With HSE06@PBE, we obtain for A-lanthanum sesquioxide (under biaxial strain of +1.6% in the (0001) plane, other dimensions fixed) a calculated bandgap of 5.63 eV. Experimentally, unstrained La2O3 (P-3m1) has a band gap of 5.4 eV.
Calculations on a sheet of SnSSe with HSE06@PBE (remark: doubtful) yield an ionization potential of 6.55 eV.
Calculations on trigonal ordered Hf1.5Zr1.5Al3C5 (P3m1) (at a pressure of 10 GPa) with PET-OMat-S (machine-learned potential) yield a volume of 11.6 Å^3/atom.
With PBE+D3(BJ), we obtain for AuSbS2 (C2/m) (at 2 GPa) (remark: doubtful) an average Fermi velocity of 7.844 10⁵ m/s.
Calculations on NbSn3Se8 (P-6m2) with PET-OMat-S (machine-learned potential) (remark: doubtful: it includes the strain energy of another functional's geometry) yield a formation energy from the elements of -0.24 eV/atom.
Calculations on orthorhombic WSi3O8 (Cmmm) with GGA-PBEsol yield a density ρ of 6.271 g/cc, an average nearest-neighbor distance ⟨dNN⟩ of 1.811 angstrom, a length of lattice vector a of 5.974 angstrom, a unit-cell parameter b of 6.137 angstrom, a cell parameter along the c axis of 5.721 angstrom and a mean distance between the tungsten site and the 6 closest atoms of 1.976 angstrom.
Calculations on monoclinic PdPtI4 (Pc) with LDA yield a volume of 28.8 Å^3/atom.
Calculations on cubic columbium (Nb) (Im-3m) with GGA-PBE yield a second-order elastic constant C44 of 16.94 GPa, a Hill-averaged Poisson ratio of 0.423, a vL (polycrystal) of 4.918 km s⁻¹, a S-wave velocity of the polycrystalline material of 1.796 km s⁻¹ and a ΘD (elastic) of 231.6 K. In the lab, it shows a C44 of 28.7 GPa (single crystal, 300 K), a Poisson's ratio of 0.39 (bcc), a longitudinal speed of sound of 5.07 km/s, a transverse speed of sound of 2092 m/s, or 2.092 km/s (293 K) and a Debye temperature of 268 K (from elastic constants, derived from measured elastic constants by VRH averaging).
With r²SCAN, we obtain for rhombohedral B2PSb (R3m) (at a pressure of 8 GPa) a volume of 14.0 Å^3/atom.
With PBEsol0, we obtain for diamond-cubic germanium a calculated minimum vertical band gap of 0.707 eV.
Calculations on monoclinic Cu2CdSnO4 (C2/m) (+0.75% biaxial strain parallel to (001)) with MACE-MPA-0 (machine-learned potential) yield a strain energy Es of 0.997 meV per atom and an average in-plane stress (σxx + σyy)/2 (tensile > 0) of 1.440 GPa.
Calculations on monoclinic Co2PtNi (C2/m) with MACE-MPA-0 (machine-learned potential) yield an incompressibility of 216 GPa.
With HSE06@PBE, we obtain for orthorhombic GeSi2O6 (C222) (+0.75% biaxial strain parallel to (001)) a calculated minimum vertical band gap of 6.458 eV.
With PW91, we obtain for rhombohedral AgScPt3O8 (R3m) a volume of 12.9 Å^3/atom.
Calculations on tetragonal RbYCuN2 (P-4m2) with SevenNet-0 (machine-learned potential) yield a frequency of the lowest Γ-point optical mode (negative values denote imaginary frequencies) of -231.5 cm-1.
Calculations on γ′-tetrairon mononitride with revTPSS yield a DOS near EF (about ±0.2 eV) of 0.871 states/eV per atom, a spin polarization near the Fermi level of -60.91 % and a largest local magnetic moment (spin contribution) of 2.937 μ_B. Experimentally, it has an ordered moment of 2.01 μB (γ' antiperovskite, for Fe, face-centre site Fe II).
Calculations on WSi2 (P4/mmm) with RPBE yield a DOS near EF (about ±0.2 eV) of 0.582 states/eV per atom.
With GGA-PBEsol, we obtain for tetragonal Ba3TaTi2O9 (P4/mmm) (+1% biaxial strain parallel to (001)) a volume of 13.1 Å^3/atom.
Calculations on monoclinic NaAgO2 (C2/m) with SCAN yield a calculated minimum vertical band gap of 1.409 eV.
Calculations on cubic B4PN3 (P-43m) with MACE-MPA-0 (machine-learned potential) yield an incompressibility of 222 GPa.
With GGA-PBE, we obtain for KNbO3 (Pm-3m) a volume of 13.0 Å^3/atom. Experimentally, KNbO3 (P4mm) has a volume of 12.98 Å³/atom (diffraction).
Calculations on C7Si (P3m1) with GGA-PBEsol yield a volume of 6.8 Å^3/atom.
With LDA, we obtain for MoPt5 (Cm) a mean distance between the platinum site and the 12 closest atoms of 2.758 angstrom.
With PET-MAD-S 1.6+D3(BJ) (machine-learned potential), we obtain for hexagonal ordered InSe0.5S0.5 (P6_3mc) (remark: without LO-TO splitting) a highest Γ-point phonon frequency of 283 cm-1.